Mo8Ga41 (R-3): theory against experiment

Band gap: experiment: 0 eV (a metal, no gap) | calculated: revTPSS 0.00 eV; DFT-r2SCAN 0.00 eV
Volume: experiment: 17.43 Å³/atom (300 K, diffraction) | calculated: DFT-r2SCAN 17.29 Å³/atom; revTPSS 17.01 Å³/atom